Simulation summary

At the PBE+D3 level, SnZnO<sub>2</sub> in P4mm, #99 (remark: doubtful) shows an electron effective mass m* of 0.32 m₀.
According to r2SCAN+rVV10, W<sub>2</sub>Ta<sub>2</sub>Se<sub>5</sub>Te<sub>3</sub> in P3m1, #156 (remark: doubtful: the average over energy may be far from the value at the Fermi level itself, and can even change the other way) has a DOS within ~0.4 eV of E<sub>F</sub> of 0.383 states/eV per atom.
According to GW (G0W0 from PBE), CaZrO<sub>3</sub> (calcium zirconium oxide) in P3m1, #156 has a computed E<sub>g</sub> of 5.3 eV.
At the PBEsol level, RuNiSi2 in P21 (+0.8% uniaxial strain along [001]) shows a mean atomic volume of 12 Å^3/atom.
According to PBE, lonsdaleite germanium (+0.8% uniaxial strain parallel to [11-20]) has a lowest optical phonon frequency at Γ (imaginary shown as negative) of 51.07 cm⁻¹.
At the MEAM (force field) level, Fe<sub>5</sub>Mn<sub>3</sub> in Cmm2, #35 shows a G<sub>Hill</sub> of 69.36 GPa and a VRH Young's modulus of 181.8 GPa.
When unstrained AlTaO4 (C2/m) is measured, the volume is 11.73 Å³/atom (diffraction). At the PET-OMat-S (machine-learned potential) level, AlTaO4 in Cmc21 (-1.5% biaxial strain in the (001) plane) shows a mean atomic volume of 12 Å^3/atom.
According to PBE, Al<sub>3</sub>GaIn<sub>2</sub>N<sub>6</sub> in Cm, #8 (-1.5% (001) biaxial strain) has a maximum first-shell In–neighbour separation r<sub>max</sub> of 2.185 Å and a perpendicular strain ε<sub>⊥</sub> along the (001) normal of 1.117 %.
At the r2SCAN level, PtNi in Pm-3m, #221 shows a mean atomic volume of 13 Å^3/atom.
At the PBE+U level, HgV<sub>7</sub>O<sub>12</sub> in C2/m, #12 shows a mean atomic volume of 11 Å^3/atom.
According to PBE, Ti<sub>2</sub>SnBa<sub>3</sub>O<sub>9</sub> in P4/mmm, #123 (under 4 GPa) has a cell length a of 4.045 Å, a c-axis lattice parameter of 12.09 Å, a D<sub>calc</sub> of 6.469 g/cm³, a nearest-neighbor distance averaged over all atoms of 2.162 Å, a shortest Ba nearest-neighbour distance of 2.823 Å and a maximum first-shell Ba–neighbour separation r<sub>max</sub> of 2.916 Å.
According to PBEsol, LuGaO<sub>3</sub> in R3, #146 (in the GaScO<sub>3</sub> lattice) has an elastic stiffness c44 of 52.60 GPa.
According to r2SCAN+D4, LaAu<sub>3</sub>SiAl in P2/m, #10 (-3% uniaxial strain parallel to [100]) has a DOS within ~0.2 eV of E<sub>F</sub> of 0.354 states/eV per atom.
According to PBEsol, TaNb3O8 in Cmmm (-1% biaxial strain in the (001) plane) has a computed E<sub>g</sub> of 0.0 eV.
According to PBE, GeSi5N8 in Pm (-1.5% uniaxial strain along [010]) (remark: doubtful) has a m<sub>h</sub>* (harmonic average over directions) of 1.206 m₀.
At the PBEsol level, Al<sub>2</sub>Cd<sub>2</sub>Li in P4/nmm, #129 (in the LiZn<sub>2</sub>Al<sub>2</sub> lattice) (remark: doubtful) shows a DOS within ~0.2 eV of E<sub>F</sub> of 0.296 states/eV per atom.
At the LDA level, HfTiO<sub>4</sub> in F-43m, #216 (remark: without LO-TO splitting) shows a highest phonon wavenumber at q = 0 (without LO–TO splitting) of 1004 cm⁻¹.
As measured, MgZn2O3 (alloy, P63mc) has a band gap of 3.99 eV (film, optical transmission). At the GW (G0W0 from PBE) level, MgZn2O3 in P3m1 (at 12 GPa) shows a computed smallest valence-to-conduction band gap at the same k-point of 2.978 eV.
According to r2SCAN, cubic perovskite strontium titanium oxide (remark: doubtful) has a m<sub>h</sub>* (harmonic average over directions) of 1.172 m₀.
At the r2SCAN level, Ga2AlBP4 in Cm shows a mean atomic volume of 18 Å^3/atom.
According to PET-MAD-S 1.6 (machine-learned potential), TiP (titanium monophosphide) in Fm-3m, #225 has a speed of sound (longitudinal, polycrystalline) of 7.319 km/s, a shear sound speed (polycrystalline) of 4.218 km/s and a Debye temperature Θ<sub>D</sub> from the average sound velocity of 558.8 K.
At the PBE level, Ga<sub>4</sub>SbAs<sub>2</sub>P in P-42m, #111 shows a mean atomic volume of 25 Å^3/atom.
According to r2SCAN+rVV10, InGaZnO4 in R3m (remark: doubtful) has a m<sub>h</sub>* (harmonic average over directions) of 1.199 m₀.
At the PET-OMAD-S (machine-learned potential) level, Pt2NBr in P-4m2 shows a bulk elastic modulus of 122 GPa.
At the PBE level, NaCl-type cerium monoxide (-0.5% (111) biaxial strain) (remark: doubtful) shows a DOS within ~0.2 eV of E<sub>F</sub> of 2.508 states/eV per atom.
According to PBE+U, MnTl<sub>6</sub>O<sub>4</sub> in P6<sub>3</sub>mc, #186 has a computed E<sub>g</sub> sampled on the k-grid (possibly larger than the full-zone gap, set to 0 when less than 0.1 eV) of 0.88 eV.
According to CHGNet 0.3.0 (machine-learned potential), VNbSe4 in Cmmm (-1% biaxial strain in the (001) plane) has a strain energy E<sub>s</sub> of 1.431 meV/atom and a mean in-plane stress (negative in compression) of -0.986 GPa.
According to r2SCAN, SnSiO4 in P2 has a m<sub>h</sub>* (harmonic average over directions) of 5.366 m₀.
At the r2SCAN level, RuHfSr<sub>2</sub>O<sub>6</sub> in C2/m, #12 (+1.5% (001) biaxial strain) shows a DOS within ~0.2 eV of E<sub>F</sub> of 0.233 states/eV per atom, a spin polarization near the Fermi level of -100 %, a largest single-site spin moment (m<sub>max</sub>) of 1.464 μB, a strain energy E<sub>s</sub> of 4.017 meV/atom and a mean in-plane stress (negative in compression) of 3.440 GPa.
At the LDA level, In<sub>2</sub>Mn<sub>6</sub>CN in P4/mmm, #123 (-1.5% (001) biaxial strain) shows a magnetic moment per atom of 0.7 μB per atom.
According to PBE, a two-dimensional structure of PbSe (lead(II) selenide) has an ionisation energy of 4.5 eV.
According to PBEsol, GaSc<sub>2</sub>Y<sub>3</sub>N<sub>6</sub> in P3m1, #156 (+0.8% (11-20) biaxial strain) has a perpendicular strain ε<sub>⊥</sub> along the (11-20) normal of -0.537 %.